Task: estimate the PET-OMat-S (machine-learned potential) result for Li2PdO2 (Immm) (on the lattice of Li2CuO2).
Answer: lowest Γ-point phonon frequency excluding acoustic modes (imaginary reported as negative) 228.5 cm⁻¹

Task: estimate the vdW-DF result for MgO6Sn2Zn (Pm) (+1% uniaxial strain along [010]).
Answer: calculated band gap 0.61 eV

Task: estimate the PBE result for a two-dimensional crystal of Mo3SSe5.
Answer: calculated minimum vertical band gap 0.655 eV

Q: What does PBEsol give for GeO4Si (Cmmm) (-2% biaxial strain in the (001) plane)?
A: The elastic strain energy is 11.01 meV per atom and the average in-plane stress (tensile positive) is -10.20 GPa.

Q: What does HSE06 give for a two-dimensional crystal of GeSe4Sn (on the lattice of ZrSnSe4)?
A: The electron affinity is 5.63 eV.

Q: What does RPBE give for MoO4W (Cmmm) (+0.75% uniaxial strain along [010])?
A: The calculated band gap is 0.00 eV.

Q: What does LDA give for CSiTaV (R3m) (+1% uniaxial strain along [0001])?
A: The DOS within ~0.2 eV of E_F is 0.878 states/eV per atom, the ⟨v_F⟩ is 3.525 10⁵ m/s, the elastic strain energy is 0.639 meV per atom and the applied uniaxial stress (σ > 0 for tension) is 1.735 GPa.

Task: estimate the optB88-vdW result for O8TiZr3 (Amm2) (-1.5% uniaxial strain along [100]).
Answer: m_e* 2.40 mₑ

Q: What does PBE give for Ge2SiSn (I-42d) (-1% uniaxial strain along [001]) (remark: without LO-TO splitting)?
A: The highest optical phonon frequency at Γ is 375 cm⁻¹.

Q: What does Stillinger-Weber (force field) give for mercuric sulfide (HgS) (P63mc)?
A: The lowest Γ-point phonon frequency excluding acoustic modes (imaginary reported as negative) is 26.69 cm⁻¹.

Task: estimate the LDA result for GeO6Ti2 (C2) (remark: doubtful: it includes the strain energy of another functional's geometry).
Answer: formation energy from the elements -2.73 eV/atom

Task: estimate the vdW-DF result for Ga2NP (P3m1).
Answer: calculated band gap 0.00 eV

Task: estimate the EAM (force field) result for CoFeNiPb (F-43m).
Answer: mean atomic volume 15.7 Å³/atom

Q: What does HSE06 give for Na2PtO2 (Immm) (+1.5% uniaxial strain along [001])?
A: The calculated minimum vertical band gap is 3.306 eV.

In experiments on unstrained ZnGeAs2 (I-42d), the band gap is 1.15 eV.
Q: What does PBEsol give for chalcopyrite zinc germanium arsenide (+1.5% biaxial strain in the (001) plane)?
A: The calculated band gap is 0.00 eV.

Q: What does PBEsol give for LaMnGa2 (P4/mmm) (-1.2% biaxial strain in the (001) plane)?
A: The DOS within ~0.2 eV of E_F is 0.894 states/eV per atom, the spin polarisation near the Fermi level is -40.83 %, the largest local magnetic moment (spin contribution) is 3.053 μB, the elastic strain energy is 1.933 meV per atom and the average in-plane stress (tensile positive) is -1.025 GPa.